At the mBEEF level, MgZn5O6 in P-3m1 (at 3 GPa) shows a volume of 9.7 Å³ per atom.

According to MACE-MPA-0 (machine-learned potential), VRh in No. 221 has a volume of 14.1 Å³ per atom. In the lab, VRh (P4/mmm) shows a volume of 13.58 Å³/atom (diffraction).

According to r2SCAN+rVV10, SnB₂O₃Br₂ in No. 157 has a volume of 16.4 Å³ per atom.

According to r2SCAN+rVV10, LaNbO₄ in No. 36 has a volume of 13.5 Å³ per atom. As measured, LaNbO4 (C2/c) has a volume of 13.85 Å³/atom (diffraction).

At the MACE-MPA-0 (machine-learned potential) level, LaYC₄ in No. 65 shows a volume of 15.7 Å³ per atom.

At the LDA level, Ti₂As₂TeSe in No. 44 shows a volume of 18.2 Å³ per atom.

At the r2SCAN+D3(BJ)-ATM level, TiBrCl2 in P1 shows a volume of 25.2 Å³ per atom.

At the r2SCAN+SOC level, HfNb5Pd2 in Immm shows a volume of 17.5 Å³ per atom.

According to rVV10, Pt₃SeS₃Te₂ in No. 156 (under biaxial strain of +1.2% in the (0001) plane) has a volume of 21.7 Å³ per atom.

According to BLYP, LiCu₂SbS₄ in No. 121 has a volume of 22.5 Å³ per atom.

According to PET-OMat-S (machine-learned potential), CoNi₅Al₂ in No. 139 has a volume of 11.3 Å³ per atom.

According to r²SCAN, Zr2Mo in C2/m has a volume of 20.2 Å³ per atom.

According to GGA-PBEsol, Na₂LiNbS₄ in No. 111 has a volume of 35.5 Å³ per atom.

According to WC, K₂SCl₆ in No. 225 has a volume of 25.2 Å³ per atom.

According to HSE06, PdPt₇Si₄ in No. 121 has a volume of 15.3 Å³ per atom.

At the PET-OMAD-S (machine-learned potential) level, ZrSnO4 in Cmmm (at 4 GPa) shows a volume of 12.2 Å³ per atom.

According to HISS, Ag₂In in No. 63 (under biaxial strain of -0.75% in the (001) plane) has a volume of 19.0 Å³ per atom.

According to optPBE-vdW, ScSnO2 in C2/m has a volume of 15.4 Å³ per atom.

According to HSE06+D3(BJ), ScSbS₂F₂ in No. 31 has a volume of 19.7 Å³ per atom.

According to GGA-PBEsol, BaRh₂Sn in No. 166 (under uniaxial strain of -0.75% in the [0001] direction) has a volume of 24.4 Å³ per atom.

At the optB88-vdW level, Nb in No. 70 (at 3 GPa) shows a volume of 18.1 Å³ per atom. In the lab, Nb (Im-3m) at ambient pressure shows a volume of 17.98 Å³/atom (diffraction).

According to r2SCAN+D4+SOC, Mg₂GaPN₄ in No. 31 has a volume of 10.9 Å³ per atom.

At the PET-MAD-S 1.6 (machine-learned potential) level, ScZr₄In in No. 65 shows a volume of 23.0 Å³ per atom.

At the GGA-PBEsol level, HfMoC in P31m shows a volume of 13.7 Å³ per atom.

At the LDA level, In₃AlAs₂P₂ in No. 42 shows a volume of 24.5 Å³ per atom.

At the PET-MAD-S 1.6 (machine-learned potential) level, SnHgSe2 in R3m shows a volume of 25.7 Å³ per atom.

At the r²SCAN level, TiSi3C4 in R3m shows a volume of 11.0 Å³ per atom.

According to GGA-PBEsol, Mg2C3 in Pnnm (-3.6% biaxial strain in the (001) plane) has a volume of 12.0 Å³ per atom.

At the SG4 level, Cu2SiS3 in Cmc21 (+2% uniaxial strain along [100]) shows a volume of 17.1 Å³ per atom.

At the r²SCAN level, TiAl₃ in No. 2 shows a volume of 15.7 Å³ per atom.

According to rVV10, TeSe₂ in No. 12 (under uniaxial strain of -1% in the [001] direction) has a volume of 28.6 Å³ per atom.

At the r2SCAN+rVV10 level, TaRhPtCu in No. 216 shows a volume of 14.5 Å³ per atom.